Calculated properties

compound & space group & theory & volume [Å³/atom] & measured \\
\hline
Ba3Pd2Ag3 & #63 & DFT-r2SCAN & 30 & - \\
Sr2Pt4Zn3Si & #115 & DFT-r2SCAN & 19 & - \\
C12H8O3 & #2 & r²SCAN+rVV10 & 9 & volume = 9.65 Å³/atom (120 K, diffraction) \\
Rb6ThF12 & #148 & DFT-r2SCAN & 23 & - \\
Nb3Fe8Sn & #156 & DFT-r2SCAN & 14 & - \\
RuPt2Sn4 & #166 & DFT-r2SCAN & 21 & - \\
V2IrB2 & Pnnm & DFT-r2SCAN & 10 & - \\
Zr5TaRu4 & #123 & DFT-r2SCAN & 18 & - \\
Li3Sc3TiTe8 & R-3m & r²SCAN+rVV10 & 27 & - \\
Li3Pm3ZrSe8 & #166 & r²SCAN+rVV10 & 25 & - \\
La2Ni2Zn & #71 & DFT-r2SCAN & 20 & - \\
LiHg2IO6 & R-3 & DFT-r2SCAN & 12 & - \\